InGaAl3N5 (R3m), Pb substituting for In, 1 in 4 | HSE | calculated widest DOS gap near the Fermi level E_F: 0.719 eV | calculated HOMO-LUMO gap: 0.544 eV | total spin magnetic moment of the cell: 0.998 μ_B | maximum local spin moment: 0.288 μ_B
LuAsS4 (I4_1/amd) | r²SCAN | ΔH_f: -0.9 eV/atom
InGaAlAs3 (P3m1), (11-20) facet, film 4.2 angstroms in thickness | GGA-PBEsol (remark: doubtful: it includes the strain energy of another functional's geometry) | surface energy: 0.6 J/m²
Hf3TiN4 (Cmmm), W substituting for Hf (site 1 of 2), 8.33% W | GGA-PBE | length of lattice vector a: 6.292 Å | b-axis length: 8.926 Å | cell parameter along the c axis: 3.167 Å | average nearest-neighbor distance at the 6-coordinate dopant site: 2.255 Å | change in cell volume per atom: -0.932 %
Sn2GeSeTe2 (Cm), iodine substituting for tellurium (site 2 of 4), with 12.5% iodine | PW91 | calculated widest DOS gap near the Fermi level E_F: 0.251 eV | calculated HOMO-LUMO gap: 0.000 eV
Ti2PtAu (P4/mmm), (110) facet, film 8.0 angstroms in thickness | GGA-PBE (remark: doubtful: it includes the strain energy of another functional's geometry) | surface energy: 1.5 J/m²
β-gallium(II) sulfide (P6_3/mmc), neutral lithium interstitial defect, 32-atom supercell | r2SCAN+D3(BJ) | calculated widest DOS gap near the Fermi level E_F: 1.792 eV | calculated HOMO-LUMO gap: 0.000 eV; vs expt.: undoped GaS (P63/mmc): band gap 2.5 eV
PbSn3O4 (Pmm2), freestanding sheet, 2-layer stack | HSE06@PBE | calculated energy band gap: 1.8 eV
Li2Ge2TaNbO10 (P21/m) | GGA-PBE | harmonic mean of the directional hole effective masses: 2.586 m₀ | enthalpy of mixing ΔH_mix from the Pnma end members LiGeNbO5 and LiGeTaO5: 1.035 meV/atom
AgCuAl2 (Cm), (010) surface, 7.4 Å film | GGA-PBE | surface energy: 0.9 J/m²
epsilon-Ag3Sn, (100) facet, film 7.2 angstroms in thickness | PET-MAD-S 1.6 (machine-learned potential) | surface energy: 0.7 J/m²
rock-salt ZrN (Fm-3m), (110) surface, 8.1 Å film | AM05 | workfunction: 2.2 eV; vs expt.: ZrN (Fm-3m): work function 3.9 eV
rock-salt RbCl (Fm-3m), (001) surface, 9.8 Å film | DFT-LDA | calculated energy band gap: 4.6 eV; vs expt.: bulk RbCl (Fm-3m): band gap 8.3 eV
thiospinel zinc thiochromite | BLYP | net magnetization: 0.9 μB per atom; vs expt.: saturation moment per atom 0.8571 μB (single crystal, in a saturating field, 1.5 K, pulsed-field magnetisation)
rock-salt tin monoselenide (Fm-3m) | DFT-LDA | highest Gamma-point phonon wavenumber of the calculated cell: 95.85 1/cm
Hf5Si3 (P6_3/mcm), niobium substituting for hafnium (15-fold site), with 5% niobium | GGA-PBE | length of lattice vector a: 7.880 Å | cell parameter along the c axis: 5.494 Å | average nearest-neighbor distance at the 15-coordinate dopant site: 3.162 Å | change in cell volume per atom: -0.555 %
In2GaP3 (P3m1), (11-20) facet, film 8.1 angstroms in thickness | GGA-PBEsol | surface energy: 0.7 J/m²
HfZrS3Te (P3m1) | rev-vdW-DF2 | density of states N(E) averaged over approximately E_F ± 0.4 eV: 0.211 states/eV per atom
antifluorite magnesium silicide, (110) facet, film 6.7 angstroms in thickness | HSE | calculated lowest direct bandgap: 0.312 eV; vs expt.: bulk Mg2Si (Fm-3m): smallest direct gap 2.17 eV (roughly, at 77 K, by reflectivity)
wurtzite ZnO (P63mc), (10-10) surface, 8.4 Å film | LDA+U | calculated energy band gap: 1.5 eV; vs expt.: bulk ZnO (P63mc): band gap 3.4 eV (0 K)
Zr2Rh2BiSb (R3m), (11-20) facet, film 9.0 angstroms in thickness | r2SCAN+rVV10 | calculated energy band gap: 0.3 eV
Ga2Al3NP4 (Cm), (010) surface, 7.4 Å film | GGA-PBE (remark: doubtful: it includes the strain energy of another functional's geometry) | surface energy: 0.8 J/m²
dimanganese arsenide (Mn2As) (P4/nmm) | GGA-PBEsol | V/N: 13 Å³/atom; vs expt.: volume 14.86 Å³/atom (diffraction)
SrAg2Si2 (I4/mmm), germanium substituting for silicon, 1/10 substitution | GGA-PBE | length of lattice vector a: 4.421 Å | cell parameter along the c axis: 10.57 Å | average nearest-neighbor distance at the doped site: 2.411 Å | change in cell volume per atom: 0.724 %